Computed values

crystal & symmetry & system & theory & remark & result & experimental value \\
\hline
ordered Sn$_{0.5}$Si$_{0.5}$O$_{2}$ & #82 & - & optB88-vdW & - & bulk modulus 26 GPa & - \\
Pb2BiTaO6 & P4/mmm & - & r2SCAN & - & energy of formation -1.66 eV/atom & - \\
Hf2TaC3 & C2/m & C2/m order with 44% unlike pairs & r2SCAN & - & energy of formation -1.07 eV/atom & - \\
Mo$_{2}$Al intermetallic & #225 & - & LDA & - & density 7.187 g/cm³; mean distance to the nearest neighbour 2.542 Å; lattice constant a 5.870 Å; mean distance from the Al site to its 8 nearest neighbours 2.542 Å & - \\
nickel oxide (NiO) & - & 2D form & LDA & - & density of states within about 0.2 eV of the Fermi level 0.962 states/eV per atom; spin polarisation near the Fermi level -26.91 %; largest spin moment on one atom 0.717 μB & - \\
Gd$_{3}$Pt$_{2}$Ga$_{9}$ intermetallic & #71 & - & PBE+U & - & largest spin moment on one atom 6.930 μB & - \\
ordered Ta$_{0.25}$Nb$_{0.75}$ & #225 & fixed TaW$_{3}$ cell & revPBE & - & density of states within about 0.2 eV of the Fermi level 1.334 states/eV per atom; mean Fermi velocity 5.620 10⁵ m/s & - \\
HfGe$_{4}$SiN$_{8}$ & #160 & - & PBEsol & - & density 7.041 g/cm³; mean distance to the nearest neighbour 1.931 Å; lattice constant a 5.894 Å; lattice constant c 14.32 Å; mean distance from the Hf site to its 4 nearest neighbours 2.002 Å & - \\
antifluorite Mg$_{2}$C & - & -2.4% [001] uniaxial strain & PBEsol & - & lowest optical phonon at the zone centre (negative if imaginary) 373.1 cm⁻¹; mean electronic relative permittivity 8.610; long-wavelength refractive index (mean over directions) 2.934 & - \\
zinc-blende SiGe & F-43m & - & PBEsol & - & energy relative to the Cm structure 11.04 meV/atom & - \\
titanium molybdenum sulfide (TiMoS$_{4}$) & #187 & -4.5% biaxial strain in (0001), no Poisson relaxation & GFN1-xTB (tight binding) & doubtful: it relaxed to a cell whose proportions differ from the given one's by over 8% & computed band gap 0.12 eV & - \\
holmium scandium cobalt silicide (Ho$_{2}$Sc$_{2}$Co$_{7}$Si$_{2}$) & #55 & - & PBE & - & energy of formation -0.36 eV/atom & - \\
lead aluminum tin oxide (PbAl$_{2}$SnO$_{6}$) & #164 & fixed PbAl$_{2}$GeO$_{6}$ cell & LAK & - & density of states within about 0.2 eV of the Fermi level 0.080 states/eV per atom & - \\
Au3Cu & Pm-3m & +1% uniaxial strain along [001] & r2SCAN & - & lowest optical phonon at the zone centre (negative if imaginary) 78.06 cm⁻¹ & - \\
zirconium vanadium nitride (ZrV$_{3}$N$_{4}$) & #65 & - & PBE & not the ground state; doubtful & density of states within about 0.2 eV of the Fermi level 0.697 states/eV per atom; spin polarisation near the Fermi level 32.85 %; largest spin moment on one atom 0.924 μB & - \\
CsCl-type RhMn & - & biaxially strained by +1% in the (001) plane & revPBE & - & net moment 2.05 μB/atom & - \\
titanium molybdenum silicide (Ti$_{3}$MoSi$_{4}$) & #6 & - & PBEsol & doubtful: it includes the strain energy of another functional's geometry & energy of formation -0.70 eV/atom & - \\
cubic HfO$_{2}$ & - & - & PBE & - & lowest optical phonon at the zone centre (negative if imaginary) 217.1 cm⁻¹ & - \\
hcp Li & P63/mmc & - & PBEsol & - & density of states within about 0.2 eV of the Fermi level 0.489 states/eV per atom; mean Fermi velocity 7.876 10⁵ m/s; Drude plasma energy (mean over directions) 6.515 eV; Drude plasma energy (in the basal plane) 6.436 eV; Drude plasma energy (along c) 6.670 eV; resistivity times mean free path, ρλ (mean over directions) 9.662 10⁻¹⁶ Ω m² & Li (Im-3m): plasma energy = 6.4 eV (by fitting optical data), plasma energy = 6.4 eV (Drude fit to optical data) \\
Mg2SnSiN4 & I-4 & +3% biaxial strain in the (100) plane & mBJ & - & computed smallest direct gap 3.249 eV & - \\
potassium silver telluride (KAgTe) & #129 & - & PET-MAD-S 1.6+D3(BJ) (machine-learned potential) & without LO-TO splitting & top optical phonon 140 cm-1 & - \\
CoCu intermetallic & #164 & - & LDA & doubtful: it includes the strain energy of another functional's geometry & energy of formation 0.12 eV/atom & - \\
lithium iron copper oxide (Li$_{2}$FeCuO$_{4}$) & #119 & - & PBE+U & - & computed band gap 0.00 eV & - \\
ordered Hf$_{0.25}$Zr$_{0.5}$Ti$_{0.25}$O$_{2}$ & #38 & - & r2SCAN & - & energy of formation -3.57 eV/atom & - \\